gamma-lithium iodate was studied in r2SCAN, where its total magnetic moment per atom equals 0.00 μB per atom.
Within r2SCAN, U2RuGa8 (P4/mmm) is found to have a mass density of 9.23 g/cm^3, a formation energy with respect to competing phases of -5 meV atom⁻¹, a cohesive energy (E_coh) of 4.06 eV per atom and a density of states at the Fermi level of 0.35 per eV per atom.
Sr5Fe3O10 (P4/mmm, No. 123) was studied in r2SCAN, where its mass density equals 5.23 g/cm^3, its formation energy with respect to competing phases equals 13 meV atom⁻¹, its cohesive energy (E_coh) equals 5.36 eV per atom and its density of states at the Fermi level equals 0.06 per eV per atom.
lithium manganese silicate (Cc, No. 9) was studied in r2SCAN+U, where its total magnetic moment per atom equals 0.00 μB per atom.
AuOBr (Cmme, No. 67) was studied in HSE06, where its calculated smallest direct band-gap energy E_g,dir equals 1.38 eV.
Mg2VWO6 (P1) was studied in r2SCAN+U fit to orders, Monte Carlo, where its Curie temperature from energy mapping equals 62 K.
In the lab, LiHS (Ama2) shows a volume of 15.90 Å³/atom (diffraction). lithium hydrosulfide (I222, No. 23) was studied in r2SCAN, where its volume equals 16.0 Å³/atom.
Sr2SnS4 (Ama2, No. 40) was studied in PBE, where its formation energy from the elements equals -1.41 eV per atom.
antiperovskite Ca3SnO was studied in r2SCAN, where its mass density equals 3.79 g/cm^3, its formation energy with respect to competing phases equals -60 meV atom⁻¹ and its cohesive energy (E_coh) equals 4.28 eV per atom.
Within HSE06, Rb4Sn9 (I4mm, No. 107) is found to have a calculated smallest direct band-gap energy E_g,dir of 1.85 eV.
Cs3Au3Sb2 (Cmce, No. 64) was studied in r2SCAN, where its formation energy from the elements equals -0.59 eV per atom.
LaIr2P2 (P4/nmm, No. 129) was studied in r2SCAN, where its modulus of elasticity in shear equals 90 GPa and its Young's modulus equals 233 GPa.
PaIrGe (Pnma) was studied in r2SCAN, where its volume equals 19.1 Å³/atom.
Within r2SCAN+rVV10, indium selenoiodide (P3m1, No. 156) is found to have a formation energy from the elements of -0.62 eV per atom.
Within r2SCAN+D4, NOBr (Pnma) is found to have a formation energy from the elements of 0.06 eV per atom.
Within r2SCAN+rVV10, LiCoMoCl6 (P312, No. 149) is found to have a formation energy from the elements of -1.35 eV per atom.
CsKSe (Pnma) was studied in r2SCAN+rVV10, where its formation energy from the elements equals -1.34 eV per atom.
Experiment gives ErIr3B2 (C2/m) a density of 16.16 g/cm³ (calculated from unit cell, X-ray diffraction). ErIr3B2 (P6/mmm, No. 191) was studied in r2SCAN, where its mass density equals 16.00 g/cm^3, its formation energy with respect to competing phases equals 5 meV atom⁻¹ and its density of states at the Fermi level equals 0.30 per eV per atom.
Within r2SCAN, Ba3GeTc2O9 (P4/mmm, No. 123) is found to have a maximum local magnetic moment of 1.47 μB, a J_s of 0.00 T, a Fermi-level spin polarization magnitude of 0.0 % and an E(lowest non-FM order) − E(FM) of -393 meV per magnetic atom.
Within r2SCAN+D4, C2PN3Cl4 (Cmcm, No. 63) is found to have a calculated bandgap of 3.98 eV.
ordered RbMgAs0.5P0.5 (P-6m2, No. 187) was studied in r2SCAN+rVV10, where its mass density equals 2.96 g/cm^3, its formation energy with respect to competing phases equals 160 meV atom⁻¹ and its cohesive energy (E_coh) equals 2.64 eV per atom.
TlCuHfTe3 (P21/m) was studied in r2SCAN+rVV10, where its compression modulus equals 35 GPa.
Within r2SCAN, SnNb3S6 (P-6m2) is found to have a formation energy from the elements of -1.12 eV per atom.
PbFe2O4·H2O (Cm, No. 8) was studied in r2SCAN+rVV10, where its mass density equals 5.43 g/cm^3 and its cohesive energy (E_coh) equals 4.57 eV per atom.